Computed values

Formula, Space group, System, Method, Remark, Result, observed
Li2AgSb, Cmcm, +0.8% biaxial strain in the (001) plane, r2SCAN meta-GGA, -, "ΔE vs. the undeformed cell 0.487 meV atom⁻¹; average in-plane normal stress (+ tensile, − compressive) 0.463 GPa", -
rock-salt yttrium monosulphide, -, -, PET-MAD-S 1.6 (machine-learned potential), -, G_Hill 41.72 GPa; Hill Young's modulus E_H 108.9 GPa; elastic stiffness constant C11 225.3 GPa; elastic stiffness constant C12 27.30 GPa; elastic stiffness constant C44 21.30 GPa; Poisson's ratio (Voigt–Reuss–Hill average) 0.305, "shear modulus = 48.9 GPa (from the elastic constants, on a single crystal), Young's modulus = 125.5 GPa (single crystal, isotropic average of ultrasonic single-crystal elastic constants), C11 = 250 GPa, C12 = 20 GPa, C44 = 30 GPa, Poisson's ratio = 0.284 (NaCl type, polycrystal)"
Mo3SSe7W, P3m1, -, HSE03, -, computed E_gap 0.98 eV, -
hafnium(III) nitride, Fm-3m, in the unit cell of InN, GGA-PBEsol, doubtful, compression modulus 195 GPa, "unstrained HfN (rock salt, Fm-3m): bulk modulus = 306 GPa (from single-crystal elastic constants)"
CHfN2Ti2, P3m1, -4.5% (11-20) biaxial strain, GGA-PBE, -, "density of states N(E) averaged over approximately E_F ± 0.2 eV 0.317 states/eV per atom; ΔE vs. the undeformed cell 81.64 meV atom⁻¹; average in-plane normal stress (+ tensile, − compressive) -29.36 GPa", -
Al6C10Hf3V3, P-3m1, -, AM05, -, density of states N(E) averaged over approximately E_F ± 0.4 eV 0.230 states/eV per atom, -
AlGaPSb, R3m, -, MACE-MPA-0 (machine-learned potential), -, mean atomic volume 24.8 Å³/atom, -
CGeO4, C2, -, MACE-MPA-0+D3(BJ) (machine-learned potential), -, frequency of the lowest Γ-point optical mode (negative values denote imaginary frequencies) -35.45 cm-1, -